Simulation summary

According to DFT (r2SCAN), Ti6C3N2 [C2/m] has a density of states within about 0.4 eV of the Fermi level of 0.343 states/eV per atom.
According to rev-vdW-DF2, r-BN [R3m] (+1% uniaxial strain along [11-20]) has a computed band gap of 4.00 eV. In experiments on unstrained BN (3-layer polytype, R3m), the optical gap is 5.95 eV (8 K, micro-photoluminescence).
At the DFT-PBEsol level, CrVO4-type indium(III) phosphate [Cmcm] shows a computed band gap of 2.52 eV. Experiment gives it a band gap of 4.5 eV (orthorhombic).
At the PBEsol+DMFT level, intermetallic PtNi2Ga [P4/mmm] shows a largest lasting moment of a d shell in the paramagnet of 0.212 μB, a largest instantaneous moment of a d shell of 1.026 μB and a mass enhancement of the quasiparticles of 1.772.
At the DFT (r2SCAN) level, francium nickel hydride (FrNiH) [Cmcm] shows a density of states within about 0.2 eV of the Fermi level of 0.357 states/eV per atom.
According to PET-MAD-S 1.6 (machine-learned potential), YLuF2Cl4 [C2] has a shear modulus (Hill average) of 25.26 GPa, a Young's modulus (Hill average) of 67.38 GPa, a highest zone-centre vibration of the computed cell of 483.8 cm⁻¹, an energy of mixing from LuFCl2 and YFCl2 in the C2/c structure of 0.455 meV/atom, a Poisson's ratio (Hill average) of 0.334 and a longitudinal speed of sound in a polycrystal of 4.696 km/s.
According to r2SCAN+D3(BJ), LuScTe2BrCl [Pmm2] (remark: without LO-TO splitting) has a highest zone-center phonon frequency of 275 cm⁻¹.
According to DFT-PBEsol, Ba2Co2RhAuB4 [C222] has a lowest optical phonon at the zone centre (negative if imaginary) of 85.83 cm⁻¹.
According to hybrid DFT (HSE06), sodium cadmium tin sulfide (Na2CdSnS4) [I-4] (+3.38% shear strain between [110] and [001]) has a computed smallest direct gap of 2.990 eV.
According to DFT-PBEsol, calcium gold carbide (CaAuC2) [Amm2] (on the lattice of CaNiC2) has a density of states within about 0.2 eV of the Fermi level of 0.185 states/eV per atom, a mean Fermi velocity of 5.767 10⁵ m/s, a Drude plasma energy (mean over directions) of 3.798 eV and a resistivity times mean free path, ρλ (mean over directions) of 21.38 10⁻¹⁶ Ω m².
At the DFT-PBEsol level, intermetallic TaNi2Al3 [P4/mmm] shows a resistivity at 300 K of 14.1 μΩ cm.
At the DFT (r2SCAN) level, sodium indium sulfide (NaInS) [Cmcm] (remark: without LO-TO splitting) shows a highest zone-center phonon frequency of 279 cm⁻¹.
According to HISS, SrC2 [C2/c] (on the lattice of BaC2) has a computed band gap of 4.47 eV.
According to DFT-PBEsol, TaMo3Au2 [Amm2] has a bulk modulus of 234 GPa.
At the r2SCAN+D3(BJ) level, AsPO2F6 [P-1] shows a computed smallest direct gap of 5.829 eV.
According to PBEsol+SOC, intermetallic VAu3 [I4/mmm] (remark: not the ground state) has a net magnetic moment of 0.58 μB per atom.
According to LAK, titanium zirconium nitride (TiZr2N) [Immm] has a density of states within about 0.2 eV of the Fermi level of 0.550 states/eV per atom and a mean Fermi velocity of 3.400 10⁵ m/s.
At the rSCAN level, HfRuRhIn [F-43m] shows a computed band gap of 0.00 eV.
At the TM level, copper telluride (Cu3Te) [Pm-3m] shows a density of states within about 0.2 eV of the Fermi level of 0.185 states/eV per atom and a mean Fermi velocity of 9.924 10⁵ m/s.
According to DFT (r2SCAN), YCu2Sn [Fm-3m] (remark: doubtful) has a mean Fermi velocity of 9.485 10⁵ m/s.
At the r2SCAN+D3(BJ) level, KAgF2 [P63/mmc] (-3% biaxial strain in the (11-20) plane) shows a lowest optical phonon at the zone centre (negative if imaginary) of 35.31 cm⁻¹, a mean electronic relative permittivity of 2.595 and a long-wavelength refractive index (mean over directions) of 1.611.
According to hybrid DFT (HSE06), barium iron bismuth oxide (Ba3FeBi2O9) [P-3m1] (at 6 GPa) has a volume of 14.2 Å³ per atom.
According to r2SCAN+SOC, intermetallic Y3ZnAlIn [I4/mmm] has a formation energy of -0.50 eV per atom.
At the hybrid DFT (HSE06) level, intermetallic CdPtNiZn [I-4m2] shows a computed band gap of 0.00 eV.